ordered Ga0.6Al0.4P0.6As0.4 in No. 8, Mg substitutional on Al (next to 2 As and 2 P), 25% Mg doping by DFT (LDA) → calculated widest gap near the Fermi level 1.158 eV, calculated gap between filled and empty levels 0.000 eV
AuSn4, thin (001)-oriented layer, roughly 10 Å in thickness, outermost Sn sites occupied by Sb by DFT-r2SCAN → calculated band gap 0.00 eV
Ga2AlP2As in Cm, (010) surface, 5.9 Å film by DFT-PBEsol → surface energy 0.91 J/m2
Ag9In2Sn in No. 10, neutral Sn interstitial, 24-atom host supercell by DFT-r2SCAN → density of states within about 0.4 eV of the Fermi level 0.263 states/eV per atom
ordered Sr1.5Ca1.5Hg2 in No. 38 by MACE-MPA-0 (machine-learned potential) → formation energy -0.46 eV/atom
beta-tellurium(IV) oxide, ultrathin sheet, 2 ML by SevenNet-0+D3(BJ) (machine-learned potential) → cleavage energy 0.61 J/m2
W2S3Se in Cm, sheet, 1 layer by r2SCAN+rVV10 (remark: doubtful) → electron affinity 3.98 eV
dirhodium trisulfide (Rh2S3), thin (0001)-oriented layer, roughly 8 Å in thickness, outermost Rh sites occupied by In by DFT-PBE → electron affinity 4.30 eV
KRbAu2 in Fm-3m, (110) surface, 5.8 Å film by DFT-PBE → electron affinity 2.43 eV
HgCdS2 in P63mc, (10-10) surface, 7.2 Å film by PET-OMat-S+D3(BJ) (machine-learned potential) → surface energy 0.46 J/m2
ordered Cd0.25Mg0.5Zn0.25Te in No. 6 by r2SCAN+D3(BJ) → mean electronic relative permittivity 6.086, long-wavelength refractive index (mean over directions) 2.467
RuRhGa2 in No. 225, (110) surface, t_film = 10.6 Å by DFT-PBEsol → work function 4.84 eV
ScInO3 in No. 148 by MACE-MPA-0+D3(BJ) (machine-learned potential) → shear modulus (Hill average) 71.61 GPa, Young's modulus (Hill average) 188.1 GPa, elastic constant C11 281.1 GPa, elastic constant C12 141.8 GPa, elastic constant C13 111.2 GPa, elastic constant C33 234.5 GPa
BiSeI in Pnma, neutral Bi vacancy, 24-atom cell, from the pure elements by PBE+D3(BJ) → formation energy 2.77 eV
HfTaC2 in P4/mmm, (110) surface, 4.5 Å film by optB88-vdW (remark: doubtful: it includes the strain energy of another functional's geometry) → surface energy 2.05 J/m2
B20 NiSi in P213, Sb substituting for Si, 1 in 16 by DFT-r2SCAN → density of states within about 0.4 eV of the Fermi level 0.364 states/eV per atom
gallium monoarsenide (GaAs), (110) surface, t_film = 14.3 Å by DFT-r2SCAN → ionization energy 5.15 eV; vs measured: ionisation energy 5.56 eV ((110) face)
ordered Ge0.5Sn0.5O2 in No. 65, (010) surface, t_film = 13.3 Å by SevenNet-l3i5 (machine-learned potential) → surface energy 0.93 J/m2
Mg6ZnS7 in R-3m, Al substituting for Mg (site 2 of 3), 5.56% Al by DFT-PBEsol (remark: doubtful) → net spin moment of the cell 0.167 μB, largest spin moment on one atom 0.023 μB
Al2GaB3N3P3 in P31m, (10-10) surface, 4.8 Å film by PW91 (remark: doubtful: it includes the strain energy of another functional's geometry) → surface energy 1.34 J/m2
tungsten monocarbide (WC) in No. 186, (11-20) surface, t_film = 9.4 Å by DFT-PBE → mean distance to the nearest neighbour 1.993 Å, distance between the film's outermost nuclei 8.086 Å, shortest distance between two atoms 1.965 Å
ScPb2TaO6 in Amm2, In substituting for Pb, 1 in 8 by DFT-PBEsol → net spin moment of the cell 1 μB, largest spin moment on one atom 0.151 μB
Co in Fm-3m by DFT-PBEsol → volume 10.5 Å³/atom; vs measured: volume 11.13 Å³/atom (diffraction)
ThCu2 in P6/mmm, neutral Th vacancy, 36-atom cell by DFT-PBEsol → density of states within about 0.4 eV of the Fermi level 0.716 states/eV per atom